Simulation summary

CrRu3 (space group Pm-3m), under uniaxial strain of +2.4% in the [001] direction by PET-OMat-S (machine-learned potential) => volume per atom 13.5 Å³/atom
GaIn3N3Sb (space group Amm2) by r2SCAN => volume per atom 18.6 Å³/atom
Mo6Nb2Ta (space group C2/m) by SevenNet-l3i5 (machine-learned potential) => volume per atom 16.6 Å³/atom
Nb7Ru (space group I4/mmm) by GFN1-xTB (tight binding) => volume per atom 18.1 Å³/atom
CCo2Sn2Y2 (space group C2/m) by PET-OMat-S (machine-learned potential) => volume per atom 18.7 Å³/atom
2H-niobium diselenide, under uniaxial strain of +1% in the [11-20] direction by rVV10 => volume per atom 23.1 Å³/atom; vs experiment: unstrained NbSe2 (P63/mmc): volume 21.44 Å³/atom (diffraction)
Al6CoPt2Ru (space group P3m1) by SG4 => volume per atom 15.1 Å³/atom
Na2O4RbTc (space group I-4) by HSE06 => volume per atom 17.2 Å³/atom
Co9Ga2Zn (space group P4/mmm) by PBEsol => volume per atom 11.2 Å³/atom
AgH2NaS2 (space group Pm) by r2SCAN => volume per atom 17.8 Å³/atom
Al7PSb6 (space group I-4m2) by r2SCAN+rVV10 => volume per atom 27.8 Å³/atom
Ba2GaInO5 (space group Cm), (001) biaxial strain, ε = +1% by PBEsol => volume per atom 16.0 Å³/atom